Calculated properties

According to DFT-PBEsol, molybdic anhydride-II (-3% [100] uniaxial strain) has a calculated smallest direct gap of 2.087 eV. Measurements on MoO3 (orthorhombic alpha-MoO3, Pnma) find a smallest direct gap of 3.2 eV (nanostructure, diffuse reflectance spectroscopy).

According to DFT-HSE06, NbNi₅Mo₆ (Immm, No. 71) has a calculated band gap of 0.00 eV.

At the DFT-PBEsol level, LiTlTiF₆ (P312, No. 149) (under biaxial strain of +3% in the (0001) plane) shows a calculated smallest direct gap of 3.399 eV.

According to vdW-DF2, PuPt₂Si₂ (P4/nmm, No. 129) (under biaxial strain of +0.5% in the (001) plane) (remark: not the ground state) has a net moment of 1.05 μB per atom.